We ran r2SCAN on ordered Sc0.6In0.4N (I4/mmm, No. 139) and found that its ΔHf is -1.24 eV atom⁻¹.
We ran SevenNet-l3i5 (machine-learned potential) on layered perovskite distrontium ruthenate (-0.8% equibiaxial strain in (001)) and found that its volume is 14.0 Å^3/atom. In the lab, unstrained Sr2RuO4 (I4/mmm) shows a volume of 13.75 Å³/atom (diffraction).
When GeSi2O6 (C222) (-0.8% biaxial strain in the (001) plane) is calculated with rigid-ion Morse (force field), the volume is 14.8 Å^3/atom.
We ran PBEsol on ordered Cd0.5Zn0.5S (Cm, No. 8) (uniaxially strained by +1% along [001], zero transverse strain) and found that its hole conductivity effective mass (directional harmonic mean) is 0.319 m0, its elastic strain energy is 0.615 meV per atom and its axial stress under uniaxial loading (tensile positive) is 1.112 GPa.